* BaRuV2O8 [P-3m1, No. 164]: MACE-MPA-0 (machine-learned potential) bulk elastic modulus 65 GPa
* La2Pd3AuAs4 [C222, No. 21]: r2SCAN electronic density of states near the Fermi level (within about 0.4 eV) 0.354 states/eV per atom
* LiVSi2O6 [C2/c, No. 15], (001)-oriented surface, 9.9 Å thin film: HSE06 largest local magnetic moment (spin contribution) 1.610 μB
* ZrTiAs2Te2 [Imm2], neutral Ti vacancy, 30-atom cell, from the pure elements: r2SCAN E_f 4.42 eV
* CoPd [P3m1, No. 156]: r2SCAN+rVV10 largest local magnetic moment (spin contribution) 2.179 μB; vs expt.: CoPd (alloy, Fm-3m): ordered moment = 2 μB (for Co, neutron diffuse scattering)
* NiFe [R3m, No. 160]: AM05 electronic density of states near the Fermi level (within about 0.4 eV) 1.154 states/eV per atom, spin polarization near the Fermi level -41.57 %, largest local magnetic moment (spin contribution) 2.501 μB; vs expt.: Fe0.5Ni0.5 (alloy, Fm-3m): ordered moment = 2.54 μB (single crystal, for Fe, 300 K, disordered, neutron scattering)
* EuH2 [Pnma, No. 62], (001)-oriented surface, 3.5 Å thin film: r2SCAN calculated E_gap 0.28 eV; vs expt.: bulk EuH2 (Pnma): band gap = 1.85 eV (optical absorption)
* WRu3Si2 [P4/mmm, No. 123], (101)-oriented surface, 11.0 Å thin film: r2SCAN+SOC electronic density of states near the Fermi level (within about 0.2 eV) 0.512 states/eV per atom
* Cr4Ru8Be3Sn [Pm-3m]: LDA V/N 12.1 A^3/atom
* ordered Ba0.25Ca0.75Pd2 [P3m1, No. 156], lanthanum at the calcium position (next to 4 Ca and 12 Pd), sublattice concentration 1/9: PBEsol energy of substitution -0.44 eV
* TiTaB3 [Cmcm, No. 63], neutral boron vacancy (site 3 of 3), 50 atoms per supercell, pure elements as reference: HSE06 (remark: doubtful: it includes the strain energy of another functional's geometry) E_f 3.14 eV
* CsKCdPbO4 [P2/m]: r2SCAN ΘD (elastic) 285.0 K